Computed values

HSE06+D3 run on C6H11NO5 (#1), under an applied pressure of 4 GPa finished: volume per atom = 7 Å³ per atom; vs expt.: C6H11NO5 (P1) at ambient pressure: volume 8.15 Å³/atom (150 K, diffraction)
LDA run on Sc3Tl (Pm-3m) finished: volume per atom = 21 Å³ per atom
GLLB-SC run on BaSrZrTiO6 (F-43m), +4.5% uniaxial strain along [001] finished: conduction-band effective mass = 0.84 m_e
r2SCAN+D4 run on C2H4S2 (#33), +2.25% [010]/[100] shear strain (remark: doubtful: the cell may not be fully relaxed) finished: strain energy = 0.031 meV atom⁻¹
vdW-DF2 run on Ga4GeSb2Se (#121) finished: theoretical band gap = 0.0 eV
LDA run on In3MnSr (#221), -1% uniaxial strain parallel to [001] finished: volume per atom = 24 Å³ per atom
revPBE0 run on In2Al4As3P3 (P3m1), -0.75% biaxial strain in the (0001) plane finished: theoretical band gap = 2.1 eV
WC run on Pt9MnTa2 (#123) finished: magnetic moment per atom = 0.4 μB per atom
HSE06 run on Sn2MoS4Se2 (#12) finished: maximum spin magnetic moment on a single atom = 1.762 μ_B
r2SCAN run on Ca5Bi2OSe (P4/mmm) finished: Debye temperature from elastic constants = 287.6 K
LDA run on SnNiCo2 (#123) (remark: doubtful: it relaxed to a cell whose proportions differ from the given one's by over 8%) finished: volume per atom = 12 Å³ per atom
PBEsol run on Ir6MoMn (#187), parallel (FM) spin order finished: lattice constant a = 5.439 Å, lattice parameter c = 4.337 Å, theoretical density = 19.49 g/cm³, average nearest-neighbor distance ⟨dNN⟩ = 2.674 Å